Formula & Symmetry & Case & Theory & Remark & Result & experiment \\
\hline
Sr2SnZrO6 & Pmm2 & - & SevenNet-0 (machine-learned potential) & without LO-TO splitting & highest zone-center phonon 738 cm⁻¹ & - \\
ordered RuGe₀.₂₅Si₀.₇₅ & No. 146 & +3% uniaxial strain parallel to [0001] & DFT-PBEsol & doubtful: the gap is so narrow that the bands may be crossed or inverted & theoretical smallest direct gap 0.206 eV & - \\
ordered InP₀.₅As₀.₅ & No. 115 & - & PET-OMat-S (machine-learned potential) & - & lowest optical phonon at the zone centre (negative if imaginary) 59.71 cm⁻¹ & - \\
BaAlSi & No. 187 & biaxial ε∥ = -1.5%, (0001) plane & AM05 & - & lowest optical phonon at the zone centre (negative if imaginary) 105.5 cm⁻¹ & - \\
ordered Al₀.₇₅Ga₀.₂₅P & No. 215 & -0.75% uniaxial strain parallel to [001] & DFT-PBEsol & - & static dielectric constant 11 & - \\
BAs & No. 194 & - & vdW-DF2 & - & volume 21 Å³ per atom & BAs (F-43m): volume 13.63 Å³/atom (diffraction) \\
Zr₆C₅N & No. 164 & - & SevenNet-0 (machine-learned potential) & - & volume 13 Å³ per atom & - \\
PdSe2 & - & sheet & DFT-r2SCAN & - & electron affinity 4.0 eV & - \\
ZrHf2TiS8 & C222 & +3% uniaxial strain along [001] & DFT-HSE06 & - & theoretical smallest direct gap 0.905 eV & - \\
ordered Hf₀.₅Ti₀.₅FeH & No. 38 & biaxial ε∥ = -0.8%, (001) plane & DFT-PBE & doubtful & largest spin moment on one atom 0.266 μB & - \\
hcp Cu & No. 194 & biaxial ε∥ = +0.8%, (0001) plane & MEAM (force field) & - & energy relative to the unstrained cell 1.294 meV/atom; mean in-plane stress, positive in tension 2.138 GPa & - \\
Ru₃WO₈ & No. 148 & biaxial ε∥ = +1.6%, (0001) plane & DFT-PBEsol & - & theoretical band gap 0.0 eV & - \\
NiAl₂ & No. 139 & biaxial ε∥ = +0.5%, (001) plane & DFT-PBEsol & - & theoretical band gap 0.0 eV & - \\
ordered Ga₀.₇₅Al₀.₂₅As & No. 156 & - & PBE0 & - & theoretical smallest direct gap 2.018 eV & Ga0.75Al0.25As (alloy, F-43m): band gap 1.81 eV (film, 300 K, direct, reflectivity) \\
Ir₂PtRuSi₄ & No. 6 & - & MACE-MPA-0 (machine-learned potential) & - & formation energy -0.7 eV per atom & - \\
GeSi₂O₆ & No. 21 & uniaxial strain ∥ [010]: +3%, transverse dimensions constant & rigid-ion Morse (force field) & - & energy relative to the unstrained cell 7.469 meV/atom; uniaxial stress, positive in tension 5.356 GPa & - \\